{"formula": "Sn2SSe", "sg": "R-3m", "case": "at 2 GPa", "xc": "DFT-PBE", "mean atomic volume [Å3/atom]": 25.5}
{"formula": "Na4BN2Cl", "sg": "No. 123", "xc": "DFT-PBEsol", "mean atomic volume [Å3/atom]": 25.8}
{"formula": "MgCd2O3", "sg": "No. 44", "xc": "DFT-PBE", "remark": "doubtful", "hole effective mass (harmonic mean over directions) [m0]": 0.416}
{"formula": "HfGe2SiO8", "sg": "No. 5", "xc": "DFT-PBE", "formation enthalpy [eV per atom]": -2.31}
{"formula": "omega-tantalum metal", "sg": "No. 191", "xc": "DFT-PBEsol", "mean atomic volume [Å3/atom]": 18.0, "experiment": "Ta (P-421m): volume 18.41 Å³/atom (diffraction)"}
{"formula": "In4Ga2P5As", "sg": "No. 6", "case": "-1% isotropic strain within the (100) plane", "xc": "HSE06@PBE", "theoretical minimum direct band gap [eV]": 1.025}
{"formula": "thorium dodecaboride", "sg": "No. 225", "case": "(111) in-plane biaxial strain of +2.4%, no out-of-plane cell relaxation", "xc": "CHGNet 0.3.0 (machine-learned potential)", "elastic strain energy [meV per atom]": 11.31, "average in-plane stress (tensile positive) [GPa]": 9.694}
{"formula": "Li2TaNbO6", "sg": "No. 5", "xc": "DFT-PBE", "average electron effective mass [m0]": 1.81}